Calculated properties

With WC, we obtain for AuNi₂Sn₃ [P6₃/mmc] (remark: doubtful: it includes the strain energy of another functional's geometry) a formation energy of -0.3 eV per atom. Calculations on FeRhAg [P4/nmm] with MACE-MPA-0 (machine-learned potential) (remark: not the ground state) yield a formation energy of 0.1 eV per atom. Calculations on RuPtP [F-43m] with LAK (remark: doubtful: it includes the strain energy of another functional's geometry) yield a formation energy of -0.6 eV per atom. Calculations on MnMoP2 [P63/mmc] with DFT-LDA yield a formation energy of -0.7 eV per atom. With r²SCAN, we obtain for MgSnBr₆ [R-3] a formation energy of -1.2 eV per atom. With r²SCAN, we obtain for Sr2Hg2As3 [C2/m] a formation energy of -0.8 eV per atom. With HSE, we obtain for Sn3Ge2Si [P3m1] (remark: doubtful: it includes the strain energy of another functional's geometry) a formation energy of 0.1 eV per atom. Calculations on MoFeCoGe [F-43m] with r2SCAN+rVV10 yield a formation energy of 0.1 eV per atom. Calculations on Rh6ZnPt [Cmmm] with MACE-MPA-0 (machine-learned potential) yield a formation energy of -0.1 eV per atom. Calculations on Cd₂HgS₂Te [I-4m2] with DFT-LDA (remark: doubtful: it includes the strain energy of another functional's geometry) yield a formation energy of -0.4 eV per atom. Calculations on SrNa2S2 [P-3m1] with PET-OMAD-S (machine-learned potential) yield a formation energy of -1.5 eV per atom. With HSE, we obtain for Ti2FePt9 [P4/mmm] (remark: not the ground state) a formation energy of -0.8 eV per atom. Calculations on Cr3Os [Pm-3n] with RPA@r2SCAN yield a formation energy of 0.1 eV per atom. With SG4, we obtain for CdZnTiSe₄ [I-4] a formation energy of -0.6 eV per atom. Calculations on Ru3Ni3GeSi5 [P4mm] with optB86b-vdW yield a formation energy of -0.4 eV per atom. Calculations on cubic LaFeO₃ [Pm-3m] with WC (remark: doubtful) yield a formation energy of -2.7 eV per atom. When LaFeO3 (Pnma) is measured, the formation enthalpy is -1374 kJ/mol (298 K). Calculations on CsCaSbCl₆ [P312] with MACE-MPA-0 (machine-learned potential) yield a formation energy of -1.8 eV per atom. Calculations on LiAu2Al [Fm-3m] with GGA-PBEsol yield a formation energy of -0.6 eV per atom. Calculations on Na₃RhO₄ [I4/mmm] with GGA-PBEsol yield a formation energy of -1.0 eV per atom. With SevenNet-0+D3(BJ) (machine-learned potential), we obtain for SnAs₂O₇ [P6₃/m] a formation energy of -1.3 eV per atom. Calculations on Hf3Mn2Pd [P4/mmm] with SevenNet-0 (machine-learned potential) yield a formation energy of -0.4 eV per atom. Calculations on C₉H₃Cl₂NO₂S [C2/c] with DFT-LDA (remark: doubtful: it includes the strain energy of another functional's geometry) yield a formation energy of -0.2 eV per atom. Calculations on Na2H4InO4Br [P4/nmm] with GGA-PBEsol yield a formation energy of -1.4 eV per atom. With GGA-PBEsol, we obtain for SnTiCl₆ [Fm-3m] a formation energy of -1.3 eV per atom. With BEEF-vdW, we obtain for RhPdNi₂Ge₂ [P4mm] a formation energy of -0.4 eV per atom. With HSE, we obtain for RbNa₂ReO₄ [I-4] a formation energy of -1.6 eV per atom. Calculations on Ti₃Pd₂NiGa₂Al [Amm2] with GGA-PBEsol yield a formation energy of -0.6 eV per atom. Calculations on Fe₇SnAl₄ [P-3m1] with SevenNet-l3i5 (machine-learned potential) yield a formation energy of -0.2 eV per atom. With MS-B86bl, we obtain for Co5Ru4Ni [P3m1] (remark: doubtful: it includes the strain energy of another functional's geometry) a formation energy of 0.1 eV per atom. With r²SCAN, we obtain for Zr₅CrN₆ [C2/m] (remark: not the ground state; doubtful: it includes the strain energy of another functional's geometry) a formation energy of -1.7 eV per atom. Calculations on Hf3Zr3PtLi [R3] with DFT-LDA (remark: doubtful: it includes the strain energy of another functional's geometry) yield a formation energy of -0.1 eV per atom. With LAK, we obtain for VNbO₄ [C2/c] (remark: doubtful: it includes the strain energy of another functional's geometry) a formation energy of -2.8 eV per atom.